Task: estimate the r2SCAN+rVV10 result for D019 WCo3.
Answer: volume 11.2 Å³/atom
As measured, it has a volume of 11.69 Å³/atom (diffraction).

Q: What does PBEsol give for HgZn4S5 (I-4) (+1.6% biaxial strain in the (001) plane) (remark: doubtful)?
A: The mean electronic relative permittivity is 6.797 and the long-wavelength refractive index (mean over directions) is 2.607.

Task: estimate the r2SCAN result for KCu3O2 (P2, #3) (remark: without LO-TO splitting).
Answer: highest zone-center phonon frequency 687 cm-1

Q: What does PBEsol give for V3PtN (Pm-3m, #221)?
A: The density of states within about 0.2 eV of the Fermi level is 0.891 states/eV per atom, the shear modulus (Hill average) is 138.4 GPa, the Young's modulus (Hill average) is 355.2 GPa, the elastic constant C11 is 484.3 GPa, the elastic constant C12 is 167.2 GPa and the elastic constant C44 is 126.4 GPa.

Q: What does HSE06 give for RuAu3 (Pm-3m, #221)?
A: The mean Fermi velocity is 3.639 10⁵ m/s.

Task: estimate the r2SCAN+SOC result for CaPtAs2O8 (C2/m, #12) (ε_biax = +2% in the (001) plane).
Answer: energy relative to the unstrained cell 4.027 meV/atom and mean in-plane stress, positive in tension 2.473 GPa

Q: What does r2SCAN+D3(BJ) give for NbBSe (R-3m) (+0.75% uniaxial strain along [1-100]) (remark: without LO-TO splitting)?
A: The highest zone-center phonon frequency is 670 cm-1.

Task: estimate the r2SCAN+D3(BJ) result for Ge3S3SeTe2 (P31m, #157) (in the Hf3S3SeTe2 lattice) (remark: without LO-TO splitting).
Answer: highest zone-center phonon frequency 307 cm-1

Q: What does SOGGA give for Ga2NSb (Pmc21, #26) (at a pressure of 4 GPa)?
A: The volume is 17.6 Å³/atom.

Task: estimate the r2SCAN result for Cs3AuC4N4 (R3c, #161).
Answer: volume 25.4 Å³/atom

Task: estimate the r2SCAN result for CsKPdH2 (R3m, #160).
Answer: theoretical smallest direct gap 2.272 eV

Q: What does rVV10 give for silicon tetrafluoride (I-43m, #217) (at a pressure of 2 GPa) (remark: without LO-TO splitting)?
A: The highest zone-center phonon frequency is 925 cm-1.